First-principles data

V2Co (space group I4/mcm) by vdW-DF-cx => atomic volume 12.3 Å³ per atom
Y3AlN (space group Pm-3m), +1.6% biaxial strain in the (111) plane by HSE06 => atomic volume 22.1 Å³ per atom
MgRh5 (space group R32), -2.4% (0001) biaxial strain by PBEsol => atomic volume 13.4 Å³ per atom
LaIrGe (space group P4/nmm) by HSE06 => atomic volume 22.4 Å³ per atom
V2Cr3 (space group I4/mmm), +0.5% (110) biaxial strain by HSE06 => atomic volume 11.8 Å³ per atom
RuPt5 (space group C2/m) by HSE06 => atomic volume 14.8 Å³ per atom
β-cristobalite SiO2 (space group I-42d) by MS-B86bl => atomic volume 15.8 Å³ per atom; vs experimental value: SiO2 (P3221): volume = 13.03 Å³/atom (diffraction)
Ga2Al2P3Sb (space group C2) by GFN1-xTB (tight binding) => atomic volume 22.8 Å³ per atom
Rb2SeCl4I2 (space group I4/mmm) by PET-OMat-S+D3(BJ) (machine-learned potential) => atomic volume 32.6 Å³ per atom
SiSe2 (space group P-3m1) by LDA => atomic volume 20.6 Å³ per atom; vs experimental value: SiSe2 (Ibam): volume = 28.28 Å³/atom (diffraction)
SrTiO3 (space group P2_1/m) by PBEsol => atomic volume 16.1 Å³ per atom; vs experimental value: SrTiO3 (Pm-3m): volume = 11.85 Å³/atom (diffraction)
CrGaNb2O8 (space group C2/m) by HSE06 => atomic volume 12.6 Å³ per atom
MoSi2C3 (space group P3m1) by vdW-DF => atomic volume 11.7 Å³ per atom
BeCd3S2Se2 (space group R3m), -0.5% (10-10) biaxial strain by PET-MAD-S 1.6 (machine-learned potential) => atomic volume 24.0 Å³ per atom
Ti2TaAl3 (space group P2/m) by HSE12+SOC => atomic volume 16.2 Å³ per atom
NbAs (space group I4_1md), -2.4% (100) biaxial strain by PET-MAD-S 1.6 (machine-learned potential) => atomic volume 17.1 Å³ per atom; vs experimental value: unstrained NbAs (I41md): volume = 17.39 Å³/atom (diffraction)
Ga2Al3As5 (space group Cm) by HSE06 => atomic volume 22.9 Å³ per atom
Mg2Zn2S3Te (space group R3m), +0.75% biaxial strain in the (0001) plane by PBEsol => atomic volume 23.3 Å³ per atom
B2Al2NAsP2 (space group C2) by MS1 => atomic volume 13.7 Å³ per atom
GaAlNAs (space group P222_1) by PET-OMat-S (machine-learned potential) => atomic volume 16.6 Å³ per atom
TaFePtPd (space group I-4m2), -1% biaxial strain in the (001) plane by PBEsol => atomic volume 14.2 Å³ per atom
Ga5Sb3Se3 (space group Pmm2) by r²SCAN+SOC => atomic volume 28.1 Å³ per atom
BaSrNb2O6 (space group Fm-3m), at 2.5 gigapascals by PET-OMat-S (machine-learned potential) => atomic volume 13.8 Å³ per atom
In3BP4 (space group P-4m2) by PBEsol => atomic volume 21.3 Å³ per atom